First-principles data

NaCaAsO4 [Pnma], on the lattice of NaMnAsO4 by HSEsol → calculated smallest direct gap 5.686 eV
CuMnTe2 [R-3m] by DFT (PBEsol) → density of states within about 0.2 eV of the Fermi level 0.323 states/eV per atom, mean Fermi velocity 7.394 10⁵ m/s, spin polarisation near the Fermi level 62.28 %, largest spin moment on one atom 4.454 μB
InGa2AlP4 [Pm], -2% uniaxial strain along [001] by DFT (PBE) → hole mass (harmonic mean over directions) 0.294 m_e, energy relative to the unstrained cell 3.312 meV/atom, uniaxial stress, positive in tension -2.330 GPa
MgBe2N2 [P-3m1] by DFT-LDA → mean electron effective mass 0.59 electron masses
beta′-MgAg by r2SCAN+rVV10 → volume 17.7 Å³ per atom [expt.: volume = 17.64 Å³/atom (diffraction)]
TlGaSeTe [P-6m2] by DFT-LDA → volume 29.5 Å³ per atom
bismuth ferrite (BiFeO3) [R3c], ferromagnetic configuration by DFT (PBEsol) → density of states within about 0.2 eV of the Fermi level 0.607 states/eV per atom, spin polarisation near the Fermi level -60.47 %, largest spin moment on one atom 2.847 μB [expt.: BiFeO3 (R3c): ordered moment = 3.9 μB (for Fe, give or take 0.2, including the spin that spreads onto neighbouring oxygen, at 5 K, by inelastic neutron scattering, on a single crystal)]
NiPt [R-3m] by DFT (PBEsol) → lattice constant a 2.677 Å, lattice constant c 12.55 Å, density 16.23 g/cm³, mean distance to the nearest neighbour 2.601 Å
PdZnP4 [Pc], uniaxial [001] strain of -2% by DFT (PBEsol) → mean electron effective mass 0.30 electron masses
PdPtSn8 [C222] by PET-MAD-S 1.6 (machine-learned potential) → volume 24.1 Å³ per atom
TaVN2 [P3m1], -3% strain along [0001], no Poisson relaxation by DFT (PBEsol) → density of states within about 0.4 eV of the Fermi level 0.518 states/eV per atom, uniaxial stress, positive in tension -23.83 GPa
InGaAl2SbAs3 [Amm2] by HSE06@PBE → calculated band gap 1.12 eV